Calculated properties

We ran PET-OMat-S (machine-learned potential) on Cd5Se3Te2 [Immm, orthorhombic] and found that its lowest zone-center optical phonon frequency (negative if imaginary) is -44.61 cm^-1.
We ran PET-MAD-S 1.6 (machine-learned potential) on beta-tin (remark: without LO-TO splitting) and found that its highest phonon wavenumber at q = 0 (without LO–TO splitting) is 116 cm^-1. Measurements on it find a highest zone-centre phonon of 125.1 cm⁻¹ (beta-Sn, body-centred tetragonal, 300 K, Raman scattering).